Computed values

| Compound | Symmetry | Case | Functional | Remark | Result | experiment |
|---|---|---|---|---|---|---|
| Au3 Cu4 O12 Pb1 | Cmmm | - | r2SCAN | - | crystal density 9.06 g/cm^3; formation energy with respect to competing phases 55 meV/atom; E_coh 3.62 eV/atom; DOS at the Fermi level 0.37 per eV per atom | - |
| Sn2NbVB4O6N4 | P312 | (10-13) surface | r2SCAN | - | surface energy γ 1.15 J m-2 | - |
| HfAl8C7 | R-3m | - | r2SCAN | - | E_f -0.32 eV/atom | - |
| N16 Nb3 Zr13 | Pm3̄m | neutral N vacancy defect (VN), μ_N at the N-rich limit | PBEsol | - | formation energy 1.14 eV | - |
| Ca3 O12 W2 Zn3 | Ia3̄d | - | r2SCAN | - | crystal density 5.92 g/cm^3; formation energy with respect to competing phases 11 meV/atom; E_coh 5.57 eV/atom | - |
| Ca1 Ge1 Mn1 O4 | Pnma | - | r²SCAN+U, for its lowest face | - | surface formation energy per unit area 0.71 J m-2; ionisation energy (IE) for this crystal face 5.13 eV | - |
| Bi3 Mn2 S7 Sb1 Se1(515̄) surface | Cm | - | r²SCAN+rVV10 | - | surface energy γ 0.52 J m-2 | - |
| Bi2 Cs4 O5 | C2/m | - | r²SCAN+rVV10 | - | average volume per atom 26.0 Å³/atom | - |
| Ag3 S6 Sc2 Y1(21̄1̄2) surface | P31m | - | r2SCAN | - | surface energy γ 0.51 J m-2 | - |
| B4 Mg1(101) surface | Pnma | - | r2SCAN | - | surface energy γ 2.10 J m-2 | - |
| Ca2 Na1 Te4 Y1 | P2/m | - | HSE06 | - | theoretical energy band gap 1.46 eV | - |
| Sc₄Hf₃Zr₂C₆N₂HF | R3m | - | r2SCAN | - | net magnetic moment μ 0.00 Bohr magnetons per atom | - |
| Ge1 La1 Mg1 | P4/nmm | - | r2SCAN | - | crystal density 5.26 g/cm^3; formation energy with respect to competing phases 1 meV/atom; E_coh 3.89 eV/atom; DOS at the Fermi level 0.30 per eV per atom | - |
| Ni1 O3 Pt1 | P1̄ | - | r²SCAN+U | the magnetic order is undecided | net magnetic moment μ 0.40 Bohr magnetons per atom | - |
| Ga1 Li1 Se2 | Pna2₁ | - | evGW0 from r²SCAN | - | evGW0 direct band gap 4.02 eV | band gap 3.65 eV (single crystal, 298 K) |
| calcite-type InBO₃ | - | - | r2SCAN | - | net magnetic moment μ 0.00 Bohr magnetons per atom | - |
| Ba2 Be1 Ca1 O4 | P2₁/c | - | HSE06 | - | theoretical energy band gap 4.56 eV | - |
| Pb2 Pt1 Se2 | P1 | - | r2SCAN | - | average volume per atom 26.4 Å³/atom | - |
| O4 Sn1 Sr2(111) surface | Pbam | - | r2SCAN | on (111), with the saddle 0.02 eV below the gas | dissociative adsorption barrier of gas-phase H₂ (r2SCAN) 0 eV | - |
| Be1 Bi7 Pd15 Zn1 | P1 | - | r2SCAN | - | theoretical energy band gap 0.00 eV | - |
| (CH₄)₈(CS₂) | C2 | - | HSE06 | - | theoretical energy band gap 4.55 eV | - |
| Sc5 Te8 | C2/m | - | r²SCAN+rVV10 | - | net magnetic moment μ 0.00 Bohr magnetons per atom | - |
| Sr4BeSb2Te2 | Pccm | - | r²SCAN+rVV10 | - | net magnetic moment μ 0.00 Bohr magnetons per atom | - |
| Al1 N10 O1 Si5 Y3 | P2 | site: Y1 | an estimate of Ce³⁺'s light (r²SCAN+U ΔSCF and a learned potential's force constants) | - | estimated Stokes shift of the Ce³⁺ emission 0.41 eV; est. emission FWHM per band (Ce³⁺ doublet, 300 K) 271 meV | - |